r2SCAN predicts that Y₂Ga₃Sn₃ (Pmmm) has a calculated electronic band gap E_g with SOC included of 0.00 eV. r2SCAN gives HfZr₂Ni₂Pd₂As₄ (Pm) a calculated electronic band gap E_g with SOC included of 0.00 eV. r2SCAN gives Ag₃AmS₃ (R3̄) a calculated electronic band gap E_g with SOC included of 0.00 eV. r2SCAN predicts that LaHfGa (P4/nmm) has a calculated electronic band gap E_g with SOC included of 0.00 eV. r2SCAN predicts that YPdSn₃ (I4mm) has a calculated electronic band gap E_g with SOC included of 0.00 eV. r2SCAN gives HfTa₂Pd₉ (I4/mmm) a calculated electronic band gap E_g with SOC included of 0.00 eV. r2SCAN+rVV10 predicts that Ag₃Te₂ (P4̄2₁m) has a calculated electronic band gap E_g with SOC included of 0.00 eV. HSE06 gives Cu₄In₃AlSe₈ (P1) a calculated electronic band gap E_g with SOC included of 1.05 eV. In experiments on CuIn0.75Al0.25Se2 (alloy, I-42d), the band gap is 1.2 eV (film, optical transmission). r2SCAN gives Mg4AgAu15 (P4/mmm) a calculated electronic band gap E_g with SOC included of 0.00 eV. r2SCAN+rVV10 gives Ba₂ScHfS₆ (Fm3̄m) a calculated electronic band gap E_g with SOC included of 0.00 eV. r2SCAN predicts that Y₂CrIr₃ (R3̄m) has a calculated electronic band gap E_g with SOC included of 0.00 eV. HSE06 gives La₂RhIrAs₂O₂ (P4̄m2) a calculated electronic band gap E_g with SOC included of 0.00 eV. r2SCAN gives Ni₂CuSn₄ (R3̄m) a calculated electronic band gap E_g with SOC included of 0.00 eV. r2SCAN+rVV10 predicts that CsCdBi (P4/nmm) has a calculated electronic band gap E_g with SOC included of 0.00 eV. r2SCAN gives La₅Au₂Sn (I4/mcm) a calculated electronic band gap E_g with SOC included of 0.00 eV. r2SCAN predicts that Y2Pt4GeSi3 (P-4m2) has a calculated electronic band gap E_g with SOC included of 0.00 eV. r2SCAN+rVV10 predicts that Th2PuSe3 (P-3m1) has a calculated electronic band gap E_g with SOC included of 0.00 eV. r2SCAN gives Sr₃Ir₄Sn₁₃ (Pm3̄n) a calculated electronic band gap E_g with SOC included of 0.00 eV. Measurements on it find a band gap of 0 eV (Pr3Rh4Sn13 type, cP40, a metal, no gap). r2SCAN gives Pd₇SnGe₂ (I4/mmm) a calculated electronic band gap E_g with SOC included of 0.00 eV. r2SCAN gives TaNiRhIr (Pmmm) a calculated electronic band gap E_g with SOC included of 0.00 eV. r2SCAN+rVV10 gives CaInSnBi (Pmmm) a calculated electronic band gap E_g with SOC included of 0.00 eV. r2SCAN predicts that Na₄Mn₃US₈ (R3̄m) has a calculated electronic band gap E_g with SOC included of 0.00 eV. r2SCAN gives Ni₂IrZn (Pmm2) a calculated electronic band gap E_g with SOC included of 0.00 eV. HSE06 predicts that Bi₂SbAs (R3̄m) has a calculated electronic band gap E_g with SOC included of 0.00 eV.